Calculations on CsTmS2 (R-3m) with LDA (VWN) yield a maximum atom-resolved spin moment of 1.629 Bohr magnetons. With rVV10, we obtain for C28H22O2S4 (#14) (at 1 GPa) a mh* (harmonic average over directions) of 1.358 m_e. Calculations on ZrTi2Mo (P4/mmm) with hybrid DFT (HSE06) yield a density of states within about 0.2 eV of the Fermi energy of 1.097 states/eV per atom and a mean magnitude of the group velocity on the Fermi surface of 3.932 10⁵ m/s. Calculations on Ag4Ni3Rh (#160) with DFT-PBEsol yield a density of states within about 0.2 eV of the Fermi energy of 1.133 states/eV per atom, a spin polarisation near the Fermi level of -48.20 % and a maximum atom-resolved spin moment of 0.614 Bohr magnetons. With rVV10, we obtain for C9H6AuClN3PS3 (P-1) (at 4 GPa) a V/N of 11.7 Å³ per atom. When C9H6AuClN3PS3 (P-1) at ambient pressure is measured, the volume is 14.03 Å³/atom (100 K, diffraction). Calculations on AlPd3 (#139) with RPA@r2SCAN yield a heat of formation of -0.62 eV/atom. Calculations on antipolar orthorhombic hafnium dioxide (+1% uniaxial strain along [100]) with PET-OMAD-S (machine-learned potential) yield a strain energy of 1.085 meV atom⁻¹ and a uniaxial tensile stress (negative in compression) of 3.230 GPa. With hybrid DFT (HSE06), we obtain for AuCuIn2Se2Te2 (C2) (on the lattice of AgCuIn2Se2Te2) a calculated band gap Eg of 0.26 eV. Calculations on C3H5N9 (P-1) (+2% biaxial strain in the (001) plane, other dimensions held) with DFT (r2SCAN) yield a mh* (harmonic average over directions) of 5.840 m_e. Calculations on CoCu4Al5 (C2/m) with DFT (r2SCAN) yield a lattice constant a of 11.91 Å, a b lattice parameter of 3.997 Å, a c-axis lattice parameter of 6.691 Å, a theoretical density of 5.566 g/cc, an average nearest-neighbour interatomic distance of 2.429 Å and a β (conventional cell) of 122.9 °. Calculations on PbSr2RhO5 (Immm) with hybrid DFT (HSE06) (remark: doubtful: the k-mesh, or the interpolation on it, may be too coarse) yield a density of states within about 0.2 eV of the Fermi energy of 0.094 states/eV per atom. Calculations on Mg5La2Si3 (#99) with BEEF-vdW yield a heat of formation of -0.36 eV/atom. Calculations on RhRbS2 (#160) with DFT-PBEsol (remark: doubtful) yield a ⟨ε∞⟩ of 10.08 and an isotropically averaged refractive index n(λ → ∞) of 3.175. With DFT (r2SCAN), we obtain for In2Al5As4Bi3 (#160) (on the lattice of In2Al5As4Sb3) a calculated band gap Eg of 0.00 eV. With r2SCAN+D3(BJ), we obtain for CuS2C2O6F6 (P-1) (-0.5% uniaxial strain along [010]) a V/N of 12.2 Å³ per atom. Experimentally, unstrained CuS2C2O6F6 (P-1) has a volume of 13.02 Å³/atom (diffraction). Calculations on C10H8P3O6V (#5) with r2SCAN+D3(BJ) (remark: doubtful) yield a conduction-band effective mass of 3.77 m_e. Calculations on orthorhombic perovskite VScO3 (-0.5% uniaxial strain along [010]) with hybrid DFT (HSE06) yield a net magnetic moment μ of 0.40 Bohr magnetons per atom. With PET-OMAD-S (machine-learned potential), we obtain for SnHg3Se2Te2 (#123) a bulk modulus B0 of 60 GPa. With mTASK, we obtain for YSc2Pd3 (P4/mmm) a density of states within about 0.2 eV of the Fermi energy of 0.540 states/eV per atom. Calculations on Ga4Co6FeMn (#139) with SevenNet-0 (machine-learned potential) yield a heat of formation of -0.21 eV/atom. With rVV10, we obtain for Ti3VS4Te4 (#156) a density of states within about 0.4 eV of the Fermi energy of 0.629 states/eV per atom, a spin polarisation near the Fermi level of 7.25 % and a maximum atom-resolved spin moment of 0.912 Bohr magnetons. With HSE06+D3, we obtain for C3H9ClSi (#11) (at 4 GPa) a calculated band gap Eg of 7.61 eV. Calculations on Tc3Si2Te6 (#163) with DFT (r2SCAN) yield a V/N of 23.8 Å³ per atom. With DD-r2SCANH, we obtain for ScIn3O6 (#148) (on the lattice of Y3ScO6) a calculated smallest direct gap of 3.607 eV. Calculations on AlGaTe2 (P4/nmm) (-0.5% biaxial strain in the (001) plane) with hybrid DFT (HSE06) yield a V/N of 24.6 Å³ per atom. Calculations on Mo12As3P (#202) with BLYP yield a density of states within about 0.4 eV of the Fermi energy of 0.663 states/eV per atom. With hybrid DFT (HSE06), we obtain for Ga2Al2BP5 (#160) (R3m order with 29% unlike pairs) a V/N of 18.6 Å³ per atom. Calculations on RbReF6 (Fm-3m) with DFT-PBEsol yield a bulk modulus B0 of 14 GPa. With DFT (r2SCAN), we obtain for PbCa2O3 (#164) a c13 of 70.58 GPa, a c33 of 199.2 GPa, a c44 of 66.72 GPa, a ν_VRH of 0.255, a longitudinal wave speed cL in a polycrystal of 5.642 km s⁻¹ and an aggregate shear-wave velocity VS of 3.236 km s⁻¹. Calculations on InGd3O (#221) with MACE-MPA-0 (machine-learned potential) yield a V/N of 23.2 Å³ per atom. Calculations on Cu2Mn (#62) with DFT (r2SCAN) yield a density of states within about 0.4 eV of the Fermi energy of 0.475 states/eV per atom and a maximum atom-resolved spin moment of 3.667 Bohr magnetons. Calculations on Ag2PdSe (#63) (-2.25% biaxial strain in the (001) plane) with SCAN yield a density of states within about 0.2 eV of the Fermi energy of 0.122 states/eV per atom.